Calculated properties

Q: What does r2SCAN+D3(BJ) give for the Zn3Si2GeN6 (10-10) surface (space group P31m) (9.4 Å slab)?
A: The electron affinity is 4.29 eV.

Task: estimate the GGA-PBEsol result for a neutral missing Se atom in a sheet of InGaSeTe (cell size N_atoms = 36) (remark: doubtful).
Answer: electron affinity 4.65 eV

Q: What does GGA-PBEsol give for the (11-20) surface of Zn3SeTe2 (space group P3m1) (8.4 Å film)?
A: The electron affinity is 3.60 eV.

Q: What does PBE+D3(BJ) give for a freestanding sheet of ZnSnBr6 (space group R3) (2 monolayers)?
A: The electron affinity is 5.13 eV.

Task: estimate the PBE+D3(BJ) result for a sheet of SnPtS2Se2 (space group C2/m) (2 layers).
Answer: electron affinity 4.95 eV

Task: estimate the HSE result for the indium antimonide (110) surface (6.9 Å slab).
Answer: electron affinity 4.26 eV
In experiments on the (110) surface of InSb (F-43m), the electron affinity is 4.59 eV (single crystal, (110) face, photoelectric threshold minus gap).

Task: estimate the r2SCAN+rVV10 result for a freestanding sheet of chromium tribromide (space group R-3) (1 layer thick).
Answer: electron affinity 4.80 eV

Q: What does PBE+U give for the (110) surface of HfTiO4 (space group C2/m) (10.9 Å film)?
A: The electron affinity is 3.51 eV.

Task: estimate the PW91 result for the SC16 gallium arsenide (001) surface (10.6 Å slab).
Answer: electron affinity 4.21 eV
Experimentally, GaAs (cubic, F-43m) has an electron affinity of 4.07 eV.

Task: estimate the optB86b-vdW result for the (11-20) surface of Si2CGe (space group P3m1) (7.1 Å film).
Answer: electron affinity 4.52 eV

Task: estimate the GGA-PBE result for the LaZnSbO (100) surface (space group P4/nmm) (6.4 Å slab).
Answer: electron affinity 2.69 eV

Task: estimate the HSE06@PBE result for a freestanding sheet of bismuth telluride (space group R-3m) (2 monolayers).
Answer: electron affinity 4.23 eV
Experiment gives Bi2Te3 (R-3m) an electron affinity of 5.2 eV.

Q: What does PBE+D3(BJ) give for the (010) surface of BiSeI (space group Pnma) (4.2 Å film)?
A: The electron affinity is 3.96 eV.
As measured, BiSeI (Pnma) has an electron affinity of 4.1 eV (film, UPS ionisation energy minus the measured optical gap).

Q: What does LAK give for the beryllium telluride (110) surface (space group F-43m) (7.9 Å slab)?
A: The electron affinity is 3.12 eV.

Q: What does LDA give for a sheet of 1T-PtSe2 (space group P-3m1) (1 layer)?
A: The electron affinity is 4.62 eV.

Task: estimate the GGA-PBEsol result for the PbSnSe2 (100) surface (space group P4/nmm) (6.5 Å slab).
Answer: electron affinity 4.09 eV

Q: What does PBE+D3(BJ) give for a freestanding sheet of ordered GaTe0.5Se0.5 (space group P6_3mc) (4 monolayers) (remark: doubtful)?
A: The electron affinity is 5.04 eV.

Q: What does HSE03 give for the silicon carbide (11-20) surface (space group P-6m2) (9.3 Å slab)?
A: The electron affinity is 4.20 eV.
In experiments on SiC (4H, P63mc), the electron affinity is 3.1 eV.

Task: estimate the HSE06@PBE result for the BeZn2S3 (11-20) surface (space group P3m1) (7.3 Å slab).
Answer: electron affinity 2.84 eV

Task: estimate the PBE+D3(BJ) result for a freestanding sheet of ZnPTe3 (space group C2/m) (1 layer thick).
Answer: electron affinity 4.24 eV

Task: estimate the LDA result for the ordered Sc0.6In0.4N (100) surface (space group C2/m) (14.0 Å slab).
Answer: electron affinity 3.56 eV

Task: estimate the r2SCAN0 result for the zincblende aluminum phosphide (110) surface (3.9 Å slab).
Answer: electron affinity 3.16 eV

Q: What does GGA-PBE give for the gallium nitride (10-10) surface (5.5 Å slab)?
A: The electron affinity is 3.59 eV.
In the lab, it shows an electron affinity of 4.06 eV ((10-10) face, scanning tunnelling spectroscopy in vacuum).

Q: What does HSE06@PBE give for the (10-10) surface of wurtzite ZnO (space group P63mc) (8.4 Å film)?
A: The electron affinity is 4.64 eV.
Experiment gives it an electron affinity of 4.6 eV ((10-10) face).

Task: estimate the LDA result for the (001) surface of rutile GeO2 (space group P42/mnm) (7.2 Å film).
Answer: electron affinity 6.78 eV

Task: estimate the HSE06@PBE result for the (110) surface of K2RbCl3 (space group I4/mmm) (12.7 Å film).
Answer: electron affinity 0.98 eV

Task: estimate the GGA-PBEsol result for the PbFCl-type BaFI (100) surface (6.9 Å slab).
Answer: electron affinity 1.57 eV

Q: What does LDA give for a freestanding sheet of alpha-tin monoxide (space group P4/nmm) (2 monolayers)?
A: The electron affinity is 3.95 eV.
When SnO (P4/nmm) is measured, the electron affinity is 3.8 eV (printed film about 4 nm thick, UPS).

Task: estimate the rev-vdW-DF2 result for a freestanding sheet of tetragonal lead(II) oxide (2 monolayers).
Answer: electron affinity 2.48 eV

Task: estimate the vdW-DF-C09 result for a freestanding sheet of GeBi2Te4 (space group R-3m) (1 layer thick).
Answer: electron affinity 4.17 eV

Q: What does r2SCAN+D3(BJ) give for a sheet of Ga2SeS (space group R3m) (3 layers) (remark: doubtful)?
A: The electron affinity is 4.34 eV.

Q: What does HSE give for a freestanding sheet of 2H-WSSe (space group P6_3mc) (1 layer thick) (remark: doubtful)?
A: The electron affinity is 3.99 eV.